According to r²SCAN, PbSnSSe [P2/m] has a computed band gap of 0.0 eV.
According to HSE, Ta2SrPb3O9 [P63/m] has a computed band gap of 3.7 eV.
According to GGA-PBEsol, Ga2SSe2 [Imm2] has a computed band gap of 1.2 eV.
At the rev-vdW-DF2 level, Al4NAs2Sb [I-4] (fixed Ga4NAs2Sb cell) (remark: doubtful: the gap is so narrow that the bands may be crossed or inverted) shows a computed band gap of 0.1 eV.
At the HSE level, Cd2MgSeTe2 [Imm2] shows a computed band gap of 1.9 eV.
At the HSE level, RbHg4P2Bi [R-3m] shows a computed band gap of 0.0 eV.
At the HSE level, scheelite NbLuO4 (ε_biax = -0.5% in the (001) plane) shows a computed band gap of 5.4 eV.
According to LAK, In4As2NP [Cm] (+2% uniaxial deformation along [001]) has a computed band gap of 0.0 eV.
At the GW (G0W0@PBEsol) level, InSc2YN4 [I4/mmm] shows a computed band gap of 1.7 eV.
At the HSE level, Ni3Hf5 [P4/mmm] shows a computed band gap of 0.0 eV.
According to DD-r2SCANH, cubic GaN has a computed band gap of 3.5 eV. Experimentally, it has a band gap of 3.3 eV (zincblende, 0 K, direct).
At the HSE level, NiBaF6 [R-3m] (+2% uniaxial deformation along [1-100]) shows a computed band gap of 3.9 eV.
According to r²SCAN, Al2GaN3 [Imm2] (under 10 GPa) has a computed band gap of 3.9 eV. Experimentally, Al2GaN3 (alloy, P63mc) has a band gap of 4.87 eV (film, optical transmittance and reflectance).
At the GGA-PBEsol level, HfNbVN3 [P312] shows a computed band gap of 0.0 eV.
At the r2SCAN0 level, NiPt3Ti4Ge4 [R3m] shows a computed band gap of 2.0 eV.
At the DSH level, Cd4SnS2Te3 [R3m] shows a computed band gap of 1.2 eV.
According to RS-DDH, Al2Si2TeS [P2/m] has a computed band gap of 1.7 eV.
According to RS-DDH, sphalerite-type CdTe (+4.5% axial strain along [110] at fixed cross-section) has a computed band gap of 1.2 eV. Experiment gives unstrained CdTe (zinc blende, F-43m) a band gap of 1.5 eV.
At the SOGGA level, Ge7C [Amm2] (ε_biax = +0.8% in the (001) plane) shows a computed band gap of 0.0 eV.
At the HSE level, AgZrRuRh [F-43m] (on the lattice of MgZrRuRh) shows a computed band gap of 0.0 eV.
According to HSE, Sn4Se2STe [Cmmm] has a computed band gap of 0.0 eV.
According to LDA, ordered In0.25Ga0.625Al0.125P [P3m1] has a computed band gap of 0.6 eV.
According to mBJ, ordered Mg0.4Cd0.6S0.8Se0.2 [Imm2] (ε_biax = +0.75% in the (001) plane) has a computed band gap of 3.0 eV.
According to r2SCAN+SOC, LaPtSi [I41md] has a computed band gap of 0.0 eV. In the lab, it shows a band gap of 0 eV (tI12, a metal, no gap).